Calculated properties

According to SevenNet-0 (machine-learned potential), Pb6S3Se4Sn2Te (Cm, No. 8) has a volume of 29.3 Å^3/atom. At the r2SCAN+D3(BJ) level, PtSSe (Cm, No. 8) shows a volume of 20.1 Å^3/atom. According to PET-MAD-S 1.6 (machine-learned potential), Cu4Ga2ScZr (P-6m2, No. 187) has a volume of 15.1 Å^3/atom. At the SevenNet-0 (machine-learned potential) level, BeGe2MgN4 (Ama2, No. 40) shows a volume of 10.7 Å^3/atom. At the r²SCAN level, Hf2MoN2Ti (Amm2, No. 38) shows a volume of 13.7 Å^3/atom. According to GGA-PBEsol, YbSb2O4Br (P4/mmm) has a volume of 15.4 Å^3/atom. At the GGA-PBEsol level, In2NiPd (Fm-3m, No. 225) shows a volume of 16.1 Å^3/atom. At the MACE-MPA-0 (machine-learned potential) level, Zr5AlPb2 (I4/mcm) shows a volume of 22.6 Å^3/atom. At the GGA-PBEsol level, Ag3Pt (Pm-3m, No. 221) shows a volume of 16.1 Å^3/atom. At the PET-OMat-S (machine-learned potential) level, B1 strontium sulphide shows a volume of 27.9 Å^3/atom. As measured, SrS (Fm-3m) has a volume of 27.14 Å³/atom (diffraction). According to rVV10, Mo2S3Se (Pmc2_1, No. 26) has a volume of 19.2 Å^3/atom. At the r²SCAN level, Ba2MgO3 (C2/c, No. 15) shows a volume of 17.7 Å^3/atom. At the r²SCAN level, AuSnSb (F-43m) shows a volume of 26.1 Å^3/atom. At the r²SCAN level, strontium trisulfide (Aea2, No. 41) shows a volume of 25.2 Å^3/atom. According to r2SCAN+SOC, AuMg3Pd2Y3 (P-62m, No. 189) has a volume of 21.9 Å^3/atom. According to OFR2, PdPt5Yb2 (I4/mmm, No. 139) has a volume of 16.0 Å^3/atom. At the SOGGA level, Co4ZrNbGe4 (Cmmm) shows a volume of 13.7 Å^3/atom. At the HSE level, K2SeSnTe (P2_1/m, No. 11) shows a volume of 39.9 Å^3/atom. According to r²SCAN, NO3SbSr2 (Cmcm, No. 63) has a volume of 14.7 Å^3/atom. At the Stillinger-Weber (force field) level, zinc(II) selenide (C222, No. 21) shows a volume of 21.6 Å^3/atom. As measured, ZnSe (F-43m) has a volume of 22.55 Å³/atom (diffraction). According to GGA-PBEsol, Ge2O12SiZn6 (P1, No. 1) has a volume of 13.0 Å^3/atom. According to optPBE-vdW, CuInSe2 (P-4m2) has a volume of 25.9 Å^3/atom. Experiment gives CuInSe2 (I-42d) a volume of 24.24 Å³/atom (diffraction). According to r²SCAN, LaNbO4 (Cmc21) has a volume of 13.7 Å^3/atom. In the lab, LaNbO4 (C2/c) shows a volume of 13.85 Å³/atom (diffraction). According to GGA-PBEsol, AgGe2P3 (Cc, No. 9) has a volume of 20.7 Å^3/atom.